SnTe (space group P6_3mc) by r2SCAN+rVV10+SOC => average volume per atom 33.8 Å^3/atom [lab value: SnTe (Fm-3m): volume 31.11 Å³/atom (diffraction)]
ZrFeNiSi2 (space group I-4m2) by PBEsol (remark: without LO-TO splitting) => highest optical phonon frequency at Γ 509 cm^-1